PbGeSeO6 (space group No. 149), -0.75% uniaxial strain along [0001]; LDA; energy relative to the unstrained cell: 0.358 meV/atom; uniaxial stress, positive in tension: -0.912 GPa
TiNb3C4 (space group Pmm2); HSE06; density of states within about 0.2 eV of the Fermi level: 0.349 states/eV per atom
Rb2TlAs (space group No. 38), on the lattice of Cs2TlAs; GGA-PBEsol; shear modulus (Hill average): 5.80 GPa; Young's modulus (Hill average): 14.36 GPa; Poisson's ratio (Hill average): 0.239; longitudinal speed of sound in a polycrystal: 1.961 km/s; transverse speed of sound in a polycrystal: 1.148 km/s
FeCl2F6 (space group No. 148); r2SCAN+D3(BJ) (remark: doubtful: the average over energy may be far from the value at the Fermi level itself, and can even change the other way); density of states within about 0.2 eV of the Fermi level: 0.594 states/eV per atom
BaPdSi (space group No. 198); GGA-PBEsol; formation energy: -0.8 eV/atom
xenon(II) fluoride (XeF2) (space group No. 139), +1.5% uniaxial strain along [001], other dimensions held; rVV10; hole mass (harmonic mean over directions): 1.441 m_e; energy relative to the unstrained cell: 0.763 meV/atom; uniaxial stress, positive in tension: 0.772 GPa
Lu2Cu2SrPbS6 (space group No. 38); HSE06; formation energy: -1.6 eV/atom
Yb2NiPdSb2 (space group No. 115), on the lattice of Yb2PdPtSb2; HSEsol; density of states within about 0.2 eV of the Fermi level: 0.427 states/eV per atom; spin polarisation near the Fermi level: 9.52 %; largest spin moment on one atom: 0.904 μB
C4Cl6 (space group C2/m); SCAN0; computed band gap: 6.5 eV
R-diniobium pentoxide (space group No. 12), -1.2% uniaxial strain along [001]; GGA-PBEsol; computed smallest direct gap: 2.817 eV; vs lab value: unstrained Nb2O5 (orthorhombic, Pbam): band gap 3.5 eV
FeCo8 (space group I4/mmm); PET-OMat-S (machine-learned potential); elastic constant C44: 128.6 GPa; Poisson's ratio (Hill average): 0.287; longitudinal speed of sound in a polycrystal: 5.721 km/s; transverse speed of sound in a polycrystal: 3.127 km/s; elastic Debye temperature: 467.2 K
RhSn2 (space group No. 140), +2% biaxial strain in the (001) plane; LAK; computed band gap: 0.0 eV; vs lab value: unstrained RhSn2 (C16, I4/mcm): band gap 0 eV (a metal, no gap)
TiPtSi2 (space group No. 47), -3% uniaxial strain along [010], other dimensions held; r²SCAN; mean distance to the nearest neighbour: 2.551 Å; shortest distance from Ti to its first shell of neighbours: 2.551 Å; longest distance from Ti to its first shell of neighbours: 2.802 Å
La3Cu3Bi4 (space group I-43d); HSE06; computed smallest direct gap: 0.600 eV
Fe2AgMg3 (space group No. 123); MACE-MPA-0 (machine-learned potential); volume: 16 Å³/atom
C6H8N2O2 (space group P21/c); r2SCAN+D3(BJ); volume: 8 Å³/atom; vs lab value: volume 9.13 Å³/atom (100 K, diffraction)
TaCoS2 (space group No. 14), at 6 GPa; r2SCAN+D3(BJ); computed band gap: 0.0 eV
VRu5ZrN7 (space group No. 160); GGA-PBEsol; density of states within about 0.4 eV of the Fermi level: 0.590 states/eV per atom; spin polarisation near the Fermi level: 13.83 %; largest spin moment on one atom: 0.607 μB
MnFe3In4 (space group No. 123); LDA (remark: doubtful: it relaxed to a cell whose proportions differ from the given one's by over 8%); volume: 15 Å³/atom
NaNbO3 (space group Pm-3m); TASK; computed band gap: 2.5 eV; vs lab value: band gap 3.29 eV (cubic perovskite)
HfZrTiSnS8 (space group No. 10); rev-vdW-DF2; formation energy: -1.3 eV/atom
Ag5Al6 (space group No. 71), on the lattice of Ir5Al6; HSE06; density of states within about 0.4 eV of the Fermi level: 0.177 states/eV per atom
LiBaSrO6At (space group No. 216); PET-MAD-S 1.6 (machine-learned potential); volume: 14 Å³/atom
Mg2CuAlTe4 (space group No. 121); LDA; hole mass (harmonic mean over directions): 0.439 m_e